Ti24S25 in C2 by a learned potential, on slabs that it relaxed and DFT didn't -> weighted surface energy ⟨γ⟩ from the Wulff construction (slabs optimised with an ML potential, not with DFT) 1.27 J/m^2, Wulff area fraction of the main facet family from slabs relaxed with a machine-learning potential but not with DFT 49 %, flatness of the Wulff construction from slabs optimized with a machine-learned interatomic potential and not with DFT 2, elongation of the equilibrium crystal shape from slabs relaxed with a machine-learned potential rather than DFT 1.02, sphericity of the equilibrium crystal shape from slabs relaxed with a machine-learning potential rather than DFT 0.82
orthorhombic SrCaSiO4 in Pnma by DFT-r2SCAN -> volume 15 Å³ per atom [measured: SrCaSiO4 (Pna21): volume 13.21 Å³/atom (diffraction)]
trigonal Bi6Te2S in P-3m1 by r2SCAN+D4 -> calculated Eg 0.0 eV
tetragonal ReAg6Al2 in I4/mmm by DFT-PBEsol -> density 10.28 g cm⁻³, energy relative to competing phases 85 meV atom⁻¹, total density of states (TDOS) at EF 0.33 per eV per atom
(112)-oriented tetragonal ZnGeN2 surface in P-4m2 by DFT-r2SCAN -> γ_surf 1.8 J/m^2
orthorhombic CsBa11Th4Au24Zn8 in Cmmm by DFT-r2SCAN -> magnetic moment 0.0 μ_B/atom
monoclinic LiCa2YMg2S6 in C2/m by DFT-r2SCAN -> electronic dielectric permittivity εel (r2SCAN meta-GGA) 5.06
1T-VS2 by r2SCAN+rVV10 -> exfoliation energy 23.7 meV Å⁻², non-dispersion part of the exfoliation energy 5.3 meV Å⁻²
hexagonal IrGa2Al in P63/mmc by DFT-r2SCAN -> magnetic moment 0.0 μ_B/atom
CsNb3O6 in P-62m, (0001) surface by r2SCAN+rVV10 -> ionization potential (IP) 2.1 eV
AgBi2TaO4(TeO3)2 in P-1 by DFT-HSE06 -> calculated Eg 3.4 eV
Si15C17 in Pm by DFT-r2SCAN -> volume 10 Å³ per atom
(101)-oriented tetragonal Mg3Ni2 surface in P42/mnm, without spin polarization by DFT-r2SCAN -> work function 3.8 eV
trigonal Na2Si(PO4)2 in P-3 by DFT-HSE06 -> calculated direct gap Eg^dir 7.06 eV
Hf2CI2 in P21/m, (20-1) surface by r2SCAN+rVV10 -> γ_surf 0.1 J/m^2
orthorhombic ZnSiN2 in Pmc21 by a search for surface states (r2SCAN) -> calculated combined extension of occupied and unoccupied surface states into the gap 0.70 eV, calculated band gap narrowing due to occupied surface states 0.09 eV, calculated band gap narrowing due to unoccupied surface states 0.61 eV
tetragonal NaTa6Nb4S4 in P4/mmm by DFT-r2SCAN -> volume 19 Å³ per atom
rhombohedral MoCo3Ni8 in R-3m by DFT-r2SCAN -> max. atomic moment 1.65 μB, saturation magnetisation μ_0M_s 0.88 T, abs((N_↑ − N_↓)/(N_↑ + N_↓)) at EF 46 %, ferromagnetic stabilization energy relative to the lowest competing magnetic order 17 meV per magnetic atom
(023)-oriented orthorhombic HfTa2N4 surface in Cmcm by DFT-r2SCAN -> γ_surf 1.4 J/m^2
triclinic Cu16CdGa15Se16S15At in P1 by DFT-PBEsol -> G-modulus 32 GPa, elastic modulus (E) 83 GPa
(001)-oriented tetragonal Mn2Co5Ir13 surface in P4/mmm by RPBE -> RPBE adsorption energy of O -0.15 eV, RPBE adsorption energy of N -0.55 eV, nitrogen adsorption energy minus oxygen adsorption energy calculated with the RPBE functional -0.40 eV
(111)-oriented orthorhombic ZrGeSi surface in Fdd2 by DFT-r2SCAN -> γ_surf 1.3 J/m^2
monoclinic CsHf8N10 in P21/m by DFT-HSE06 -> calculated Eg 0.0 eV
orthorhombic Hf2Nb3BeGeSi2 in Pnma by DFT-PBEsol -> B0 178 GPa